{"compound": "trigonal Br₂NNa₄P", "space_group": "#156", "system": "on the lattice of Na4PNCl2", "method": "PBE+D3", "D(E) averaged from about 0.2 eV below to about 0.2 eV above E_F [states/eV per atom]": 0.176}
{"compound": "tetragonal CaNi₂O₄", "space_group": "#88", "system": "+3.6% biaxial strain in the (001) plane", "method": "DFT-PBEsol", "net magnetic moment μ [Bohr magnetons per atom]": 0.29}
{"compound": "wurtzite GeSi", "method": "hybrid DFT (HSE06)", "theoretical bandgap [eV]": 1.02, "expt.": "Si0.5Ge0.5 (alloy, amorphous): optical gap 1.45 eV (film, hydrogenated a-Si,Ge:H, about 50 at.% Ge, glow discharge, Tauc plot)"}
{"compound": "orthorhombic AsCd", "space_group": "#61", "system": "-0.8% biaxial strain in the (001) plane", "method": "DFT-PBEsol", "unit-cell edge length a [Å]": 5.913, "b-axis lattice constant [Å]": 7.757, "c-axis lattice parameter [Å]": 8.082, "calculated density [g/cm^3]": 6.714, "average nearest-neighbor distance [Å]": 2.539, "minimum distance from Cd to its nearest neighbors [Å]": 2.624, "expt.": "AsCd (Pbca): a = 5.993, b = 7.819, c = 8.011 Å (powder, X-ray diffraction, on the paper's own axes); unstrained AsCd (orthorhombic, Pbca): density 6.63 g/cm³"}
{"compound": "orthorhombic FeMn₃NiPd₃", "space_group": "#44", "system": "+3% uniaxial strain along [100], other dimensions held", "method": "DFT-PBE", "remark": "not the ground state", "D(E) averaged from about 0.2 eV below to about 0.2 eV above E_F [states/eV per atom]": 0.772, "spin polarization near the Fermi level [%]": -63.67, "maximum atom-resolved spin moment [Bohr magnetons]": 3.798}
{"compound": "fcc Fe", "space_group": "#225", "method": "DFT-PBE", "remark": "not the ground state; doubtful", "bulk modulus K [GPa]": 185, "expt.": "bulk modulus 127 GPa (fcc, zero-pressure term of linear pressure fit, synchrotron X-ray diffraction)"}
{"compound": "orthorhombic O₅Ta₂", "space_group": "#65", "system": "-0.75% uniaxial strain along [010]", "method": "SevenNet-0 (machine-learned potential)", "mean atomic volume [Å³ per atom]": 14.1, "expt.": "unstrained O5Ta2 (Pmmm): volume 12.73 Å³/atom (diffraction)"}
{"compound": "orthorhombic SSe₆Zn₇", "space_group": "#44", "method": "Stillinger-Weber (force field)", "mean atomic volume [Å³ per atom]": 22.4}
{"compound": "NbFeSb", "space_group": "F-43m", "method": "PET-OMat-S (machine-learned potential)", "longitudinal sound speed in the polycrystalline material [km s⁻¹]": 5.565, "transverse acoustic velocity v_T in polycrystalline form [km s⁻¹]": 3.229, "Debye characteristic temperature from elastic data [K]": 409.7, "expt.": "Debye temperature 375 K (polycrystal, calorimetric, C/T vs T² fit below 11 K)"}
{"compound": "Si5GeN8", "space_group": "Pm", "system": "+3% uniaxial strain along [100], other dimensions held", "method": "DFT-PBEsol", "average nearest-neighbor distance [Å]": 1.762, "minimum distance from N to its nearest neighbors [Å]": 1.735, "distance from N to its farthest first-shell neighbor [Å]": 1.867}
{"compound": "Zr3CN2", "space_group": "C2/m", "system": "C2/m order with 56% unlike pairs", "method": "DFT-PBEsol", "D(E) averaged from about 0.4 eV below to about 0.4 eV above E_F [states/eV per atom]": 0.273, "energy relative to the C2/m ordering with 50% unlike pairs [meV per atom]": -0.417}
{"compound": "tetragonal Al₃Mo₅", "space_group": "#140", "method": "PET-OMat-S (machine-learned potential)", "minimum optical phonon frequency ω_min at the Γ point (imaginary modes negative) [cm^-1]": 69.25}
{"compound": "monoclinic Pb₆SeTe₅", "space_group": "#12", "system": "+2.4% biaxial strain in the (100) plane", "method": "DFT-PBE", "electron effective mass [mₑ]": 0.14}
{"compound": "orthorhombic O₈TaW₂", "space_group": "#38", "system": "+1.6% uniaxial strain along [010], other dimensions held", "method": "DFT-PBE", "D(E) averaged from about 0.4 eV below to about 0.4 eV above E_F [states/eV per atom]": 0.193}
{"compound": "hexagonal O₃SrTi", "space_group": "#194", "method": "rigid-ion Morse (force field)", "mean atomic volume [Å³ per atom]": 12.6, "expt.": "O3SrTi (Pm-3m): volume 11.91 Å³/atom (diffraction)"}
{"compound": "monoclinic CClLaN₂", "space_group": "#11", "system": "+1.5% biaxial strain in the (001) plane", "method": "optB88-vdW", "remark": "doubtful", "electron effective mass [mₑ]": 2.72}
{"compound": "rhombohedral FeO₆RuSb₂", "space_group": "#146", "method": "revTPSS", "D(E) averaged from about 0.2 eV below to about 0.2 eV above E_F [states/eV per atom]": 0.607, "spin polarization near the Fermi level [%]": 48.75, "maximum atom-resolved spin moment [Bohr magnetons]": 3.775}
{"compound": "sodalite-type MgO", "method": "DFT (r2SCAN)", "remark": "doubtful: it includes the strain energy of another functional's geometry", "energy relative to the P63/mmc phase [meV per atom]": 139.2}
{"compound": "monoclinic S₂SeSn₄Te", "space_group": "#12", "system": "-0.5% biaxial strain in the (100) plane", "method": "DFT-PBEsol", "mean atomic volume [Å³ per atom]": 25.8}
{"compound": "orthorhombic O₆Si₂Ti", "space_group": "#21", "method": "PET-OMAD-S+D3(BJ) (machine-learned potential)", "mean atomic volume [Å³ per atom]": 15.5}
{"compound": "hexagonal AuCs₃Te", "space_group": "#194", "method": "DFT (r2SCAN)", "theoretical bandgap [eV]": 2.29}
{"compound": "orthorhombic BiHf₂KO₆", "space_group": "#38", "system": "+2.4% biaxial strain in the (001) plane, other dimensions held", "method": "MS2", "theoretical bandgap [eV]": 3.43}
{"compound": "rhombohedral Al₂O₆PbSn", "space_group": "#155", "method": "RPBE", "D(E) averaged from about 0.2 eV below to about 0.2 eV above E_F [states/eV per atom]": 0.048}
{"compound": "PbNi2O3", "space_group": "Cmmm", "system": "at 4 GPa", "method": "DFT (LDA)", "net magnetic moment μ [Bohr magnetons per atom]": 0.08}